DFT results

With DFT-PBEsol, we obtain for NbTl3S2Se2 (Fmm2) a harmonic mean of the directional hole effective masses of 0.485 m_e.

With DFT-PBE, we obtain for WNbO4 (Cmmm) (+1.6% [010] uniaxial strain, lateral dimensions fixed) a density of states within about 0.2 eV of the Fermi energy of 0.481 states/eV per atom.

With PET-OMat-S (machine-learned potential), we obtain for CaCl2-type calcium dibromide (Pnnm) an atomic volume of 34.4 Å3/atom. In experiments on it, the volume is 32.74 Å³/atom (diffraction).

With DFT-PBEsol, we obtain for Ga2InN3 (Cm) (ordered Cm structure with 44% unlike-atom pairs) an atomic volume of 12.7 Å3/atom.

With DFT-PBE, we obtain for Cd2STe (P4/mmm) an atomic volume of 25.0 Å3/atom.

With DFT (r2SCAN), we obtain for Sn3CuAu2 (P63/mmc) ((0001) in-plane biaxial strain of -2.25%) an a-axis length of 4.193 angstrom, a c lattice constant of 16.46 angstrom, a mass per unit volume of 10.78 g/cc, a mean nearest-neighbour distance of 2.700 angstrom, a shortest Cu nearest-neighbour distance of 2.655 angstrom and a maximum distance from Cu to its first-shell neighbors of 2.704 angstrom.

With optB88-vdW, we obtain for NiCo2Cu (P4/mmm) a magnetization M of 0.98 μB per atom.

With DFT-PBEsol, we obtain for Ni6FeMn (Cmmm) ((001) in-plane biaxial strain of +3%) a magnetization M of 1.23 μB per atom.

With DFT (LDA), we obtain for PbSiCSn (P3m1) (at 2 GPa) a density of states within about 0.4 eV of the Fermi energy of 0.347 states/eV per atom.

With EAM (force field), we obtain for delta-Ni2Al3 (P-3m1) (uniaxial strain ε = +0.8% along [0001]) an energy difference ΔE with respect to the unstrained lattice of 0.269 meV atom⁻¹ and a uniaxial tensile stress (negative in compression) of 0.672 GPa.

Calculations on a 2D sheet of InBiSe3 (biaxial strain ε∥ = +0.8%) with DFT-PBE yield a calculated Eg of 1.04 eV.

With DFT-PBE, we obtain for a 2D sheet of Mo2SSe3 a lowest q = 0 optical phonon frequency ν_opt (minus sign if imaginary) of 112.4 cm^-1.

With DFT (r2SCAN), we obtain for Al2Ba (Fd-3m) a lowest q = 0 optical phonon frequency ν_opt (minus sign if imaginary) of 98.90 cm^-1.

With RPBE, we obtain for Al2PAs (Ima2) a harmonic mean of the directional hole effective masses of 0.282 m_e and an energy relative to the ordered R3m structure of -0.756 meV atom⁻¹.

Calculations on half-Heusler NiVAs (F-43m) with DFT (r2SCAN) yield an atomic volume of 14.5 Å3/atom.

With DFT-PBEsol, we obtain for Ta2HfC3 (I4/mmm) an a-axis length of 3.177 angstrom, a c lattice constant of 13.46 angstrom, a mass per unit volume of 14.09 g/cc, a mean nearest-neighbour distance of 2.228 angstrom, a shortest Hf nearest-neighbour distance of 2.247 angstrom and a maximum distance from Hf to its first-shell neighbors of 2.272 angstrom.

With PBEsol0, we obtain for W2S3Se (P3m1) (at 1.5 GPa) a calculated Eg^dir of 2.583 eV.

Calculations on Sn4SSeTe2 (Pmm2) with DFT-PBEsol (remark: doubtful: it includes the strain energy of another functional's geometry) yield a heat of formation of -0.32 eV atom⁻¹.

With DFT-PBE, we obtain for PtFeMn6N2 (P4/mmm) (remark: doubtful) a mass per unit volume of 8.859 g/cc, a mean nearest-neighbour distance of 2.071 angstrom, an a-axis length of 3.851 angstrom, a c lattice constant of 7.693 angstrom and an average distance from the Fe site to its 12 nearest neighbors of 2.637 angstrom.

Calculations on 1T-palladium ditelluride (at 8 GPa) with DFT (r2SCAN) yield an a-axis length of 3.977 angstrom, a c lattice constant of 4.938 angstrom, a mass per unit volume of 8.876 g/cc, a mean nearest-neighbour distance of 2.674 angstrom, a shortest Pd nearest-neighbour distance of 2.674 angstrom and a maximum distance from Pd to its first-shell neighbors of 2.674 angstrom. Measurements on PdTe2 (Cd(OH)2 (C6) type, P-3m1) at ambient pressure find a density of 8.3 g/cm³ (single crystal, X-ray density). Measurements on PdTe2 (merenskyite, P-3m1) at ambient pressure find a = 4.037, c = 5.132 Å.

With DFT-PBEsol, we obtain for Sc4GaN5 (R-3m) an elastic stiffness coefficient c33 of 435.0 GPa, an elastic stiffness coefficient c44 of 116.0 GPa, a ν_VRH of 0.243, an aggregate compressional wave velocity VP of 8.945 km/s, a transverse elastic wave velocity in the polycrystal of 5.214 km/s and a Debye temperature from elastic constants of 779.3 K.

With DFT-PBEsol, we obtain for TiZr2Ta5Si4 (Cmm2) (-3% uniaxial strain along [010]) (remark: doubtful) an energy difference ΔE with respect to the unstrained lattice of 14.51 meV atom⁻¹.

With PBE+U, we obtain for Sr2Gd2Pd5P5 (Cmcm) an atomic volume of 19.5 Å3/atom.

Calculations on V2W2S5Te3 (Cm) ((100) in-plane biaxial strain of -2.4%) with PBE+D3(BJ) (remark: doubtful) yield a density of states within about 0.4 eV of the Fermi energy of 0.503 states/eV per atom.

With AM05+SOC, we obtain for B2 TiPt (Pm-3m) (at 3 GPa) a density of states within about 0.2 eV of the Fermi energy of 1.352 states/eV per atom and a mean Fermi speed of 3.829 10⁵ m/s.

Calculations on GaInAl3N5 (R3m) with DFT-PBE yield a me* of 0.36 m_e.

With MACE-MPA-0 (machine-learned potential), we obtain for cubic perovskite barium metatitanate (remark: without LO-TO splitting) a highest-frequency Γ mode without LO–TO splitting of 444 cm^-1. Measurements on BaTiO3 (P4mm) find a highest zone-centre phonon of 519 cm⁻¹ (polycrystal, Raman).

With DFT-PBEsol, we obtain for Ta3Hf2C5 (R-3m) (uniaxial strain ε = -1% along [1-100]) a density of states within about 0.2 eV of the Fermi energy of 0.253 states/eV per atom, an energy difference ΔE with respect to the unstrained lattice of 2.111 meV atom⁻¹ and a uniaxial tensile stress (negative in compression) of -5.383 GPa.

Calculations on SnSi4C5 (R3m) with GFN1-xTB (tight binding) yield a me* of 0.66 m_e.

Calculations on LuBiTi2O6 (P4/mmm) (at 2 GPa) with DFT (LDA) yield a change in cell volume of -0.973 %.

Calculations on Al3GaO6 (Cm) (-3% biaxial strain in the (010) plane) with PET-MAD-S 1.6 (machine-learned potential) yield an energy difference ΔE with respect to the unstrained lattice of 24.05 meV atom⁻¹ and an avg. in-plane stress (+ = tension) of -13.63 GPa.

With DFT (LDA), we obtain for Pb2Pt (P-3m1) (remark: without LO-TO splitting) a highest-frequency Γ mode without LO–TO splitting of 122 cm^-1.